DFT results

Crystal & Symmetry & Case & Method & Result & expt. \\
\hline
Na2UO4 & Cmmm & - & r2SCAN meta-GGA & volume 16.1 Å³/atom & Na2UO4 (Pccn): volume 14.49 Å³/atom (diffraction) \\
CaCrC2 & P63/mmc & wavelength: 633, thickness: 10 & PBE, from the optical spectrum & plasma energy of the free electrons 2.85 eV & - \\
monoclinic strontium gallium arsenide Sr$_{3}$Ga$_{2}$As$_{4}$ & No. 15 & - & r2SCAN meta-GGA & magnetic moment 0.00 μB/atom & - \\
trigonal GaNH$_{2}$ & No. 164 & - & DD-r²SCANH with spin-orbit coupling & calculated band gap 5.86 eV & - \\
α-BiB3O6 & C2 & - & HSE06 hybrid DFT & static dielectric constant 7.9 & static permittivity 13.8 (α, single crystal, 298 K, component eps33, constant stress) \\
tetragonal CuAlGeS$_{4}$ & No. 82 & - & HSE06 hybrid DFT & calculated band gap 2.73 eV & - \\
hexagonal lanthanum copper bromide La$_{2}$Cu$_{2}$Br & No. 187 & - & r²SCAN+rVV10 & magnetic moment 0.00 μB/atom & - \\
monoclinic barium gallium hydride BaGaH$_{5}$ & No. 4 & - & r2SCAN meta-GGA & formation energy -0.29 eV/atom & - \\
cubic thallium tantalum sulfide Tl$_{3}$TaS$_{4}$ & No. 217 & - & r²SCAN+rVV10 & volume 28.0 Å³/atom & volume 28.20 Å³/atom (diffraction) \\
tetragonal Ba$_{2}$OTe & No. 129 & - & an optimally tuned hybrid (PBE-based) & tuned share of exact exchange at short range 41.1 %; spread of the Wannier function that it's tuned on 3.44 Å² & - \\
tetragonal intermetallic FeCu$_{3}$ & No. 123 & - & r2SCAN meta-GGA & magnetic moment 0.00 μB/atom & - \\
tetragonal indium aluminum antimonide InAlSb$_{2}$ & No. 115 & - & DD-RSH-CAM with spin-orbit coupling & calculated band gap 1.12 eV & - \\